First-principles data

| crystal | symmetry | system | functional | remark | result | measured |
|---|---|---|---|---|---|---|
| tetragonal LaRuGa3 | I4mm | - | PET-OMat-S (machine-learned potential) | - | ΔE_f -0.46 eV/atom | - |
| cubic SiC2N4 | Pn-3m | - | HSE06 hybrid DFT | - | calculated E_g^dir 5.586 eV; median optical transition energy E_med 7.950 eV | - |
| InSn2TaO6 | Fm-3m | - | r2SCAN meta-GGA | - | CBM effective mass 0.28 m0 | - |
| moissanite-6H (SiC) | - | under +1.5% shear between [1-100] and [11-20] | optB88-vdW | - | CBM effective mass 0.51 m0 | unstrained SiC (6H, P63mc): electron mass 0.69 m_e |
| monoclinic V3SnO8 | P2 | biaxially strained by +1.5% in the (100) plane | r2SCAN meta-GGA | - | electronic DOS in a window of about ±0.4 eV centered on the Fermi energy 0.282 states/eV per atom; degree of spin polarisation around E_F 99.75 %; maximum spin magnetic moment on a single atom 1.198 Bohr magnetons; strain energy 4.360 meV per atom; mean in-plane stress σ_∥ (positive = tensile) 4.708 GPa | - |
| monoclinic Mg3Y2Co2 | C2/m | biaxially strained by +3% in the (010) plane | MACE-MPA-0 (machine-learned potential) | - | strain energy 3.897 meV per atom; mean in-plane stress σ_∥ (positive = tensile) 0.921 GPa | - |
| triclinic C10H18Br2N4S2Sn | P-1 | +2.4% [010] uniaxial strain | HSE06+BSE | doubtful: the cells may differ in a second way, such as a distortion that only some of them made, so their differences needn't come from the stated change | binding energy E_b of the lowest-energy direct exciton 1.181 eV; optical gap (lowest bright exciton) 3.446 eV | - |
| tetragonal Ti4WCu3 | P4/mmm | - | MACE-MPA-0 (machine-learned potential) | - | lowest q = 0 optical phonon frequency ν_opt (minus sign if imaginary) 72.98 1/cm | - |
| orthorhombic MgNb2S4 | Pnnm | - | r2SCAN meta-GGA | - | volume per atom 18.0 A^3/atom | - |
| monoclinic InGa3Se4Te2 | Cm | - | PET-OMAD-S+D3(BJ) (machine-learned potential) | - | VRH shear modulus G 20.99 GPa; isotropic Young's modulus in the Voigt–Reuss–Hill (VRH) scheme 52.51 GPa; Hill-averaged Poisson ratio 0.251; polycrystalline P-wave velocity 3.320 km s⁻¹; polycrystalline transverse sound velocity 1.915 km s⁻¹; θ_D from elastic constants 213.8 K | - |
| monoclinic C2N2O6S2 | C2/c | at 1.5 GPa | HSE06+D3(BJ) | - | volume per atom 12.0 A^3/atom | - |
| Zn4P6N12S | I-43m | -4.5% uniaxial strain along [111], other dimensions held | r2SCAN meta-GGA | - | strain energy 24.05 meV per atom; tension-positive uniaxial stress -14.26 GPa | - |
| WSi2 | Pnma | - | DFT-LDA | - | electronic DOS in a window of about ±0.4 eV centered on the Fermi energy 0.103 states/eV per atom | - |
| tetragonal IrO2 | P4_2/mnm | - | GGA-PBEsol | - | volume per atom 10.5 A^3/atom | volume 10.68 Å³/atom (diffraction) |
| orthorhombic KAlO2 | - | biaxially strained by +1.6% in the (001) plane | GGA-PBEsol | - | volume per atom 14.5 A^3/atom | unstrained KAlO2 (Pbca): volume 14.35 Å³/atom (300 K, diffraction) |
| triclinic C10H12N2O8S2 | P-1 | - | r2SCAN meta-GGA | doubtful: it includes the strain energy of another functional's geometry | ΔE_f -0.47 eV/atom | - |